Simulation summary

w-BN
functional: DFT (PBE)
shear modulus (Hill average): 382.8 GPa
Young's modulus (Hill average): 855.3 GPa
elastic constant C11: 926.6 GPa
elastic constant C12: 130.3 GPa
elastic constant C13: 57.41 GPa
experimental value: BN (cubic, F-43m): shear modulus 409 GPa; BN (phase not stated): Young's modulus 85.5 GPa (ceramic, 298 K, parallel to grain)

SiSn [P6<sub>3</sub>/mmc]
functional: GFN1-xTB (tight binding)
remark: doubtful: it relaxed to a cell whose proportions differ from the given one's by over 8%
shear modulus (Hill average): 23.92 GPa
Young's modulus (Hill average): 64.74 GPa
elastic constant C11: 85.34 GPa
elastic constant C12: 84.21 GPa
elastic constant C13: 119.7 GPa
elastic constant C33: 179.6 GPa

ScInN<sub>2</sub> [P3m1], P = 5 GPa
functional: DFT (PBEsol)
shear modulus (Hill average): 42.40 GPa
Young's modulus (Hill average): 116.5 GPa
elastic constant C11: 245.6 GPa
elastic constant C12: 153.2 GPa
elastic constant C13: 131.3 GPa

ThAl4C4 [I4/m]
functional: PET-OMat-S (machine-learned potential)
shear modulus (Hill average): 94.35 GPa
Young's modulus (Hill average): 235.4 GPa
elastic constant C11: 296.4 GPa
elastic constant C12: 80.21 GPa
elastic constant C13: 72.00 GPa
elastic constant C33: 360.7 GPa

NiHfO<sub>3</sub> [R-3]
functional: SevenNet-l3i5 (machine-learned potential)
shear modulus (Hill average): 60.66 GPa
Young's modulus (Hill average): 162.3 GPa
elastic constant C11: 282.8 GPa
elastic constant C12: 165.7 GPa
elastic constant C13: 107.3 GPa
elastic constant C33: 211.7 GPa

fcc Ti
functional: EAM (force field)
shear modulus (Hill average): 34.04 GPa
Young's modulus (Hill average): 91.57 GPa
elastic constant C11: 119.9 GPa
elastic constant C12: 87.86 GPa
elastic constant C44: 56.02 GPa
experimental value: Ti (hcp, P63/mmc): Young's modulus 120 GPa; Ti (hexagonal, P63/mmc): shear modulus 44 GPa

Sn<sub>5</sub>Si<sub>3</sub> [P-43m]
functional: r2SCAN meta-GGA
shear modulus (Hill average): 36.23 GPa
Young's modulus (Hill average): 89.62 GPa
elastic constant C11: 91.99 GPa
elastic constant C12: 39.13 GPa
elastic constant C44: 44.75 GPa
Poisson's ratio (Hill average): 0.237

t-HfO<sub>2</sub>
functional: PET-OMat-S+D3(BJ) (machine-learned potential)
shear modulus (Hill average): 71.81 GPa
Young's modulus (Hill average): 190.9 GPa
elastic constant C11: 380.9 GPa
elastic constant C12: 228.7 GPa
elastic constant C13: 57.57 GPa
elastic constant C33: 297.5 GPa
experimental value: HfO2 (P21/c): shear modulus 109.2 GPa (powder, sonic resonance at room temperature); HfO2 (monoclinic, P21/c): Young's modulus 240 GPa (298 K)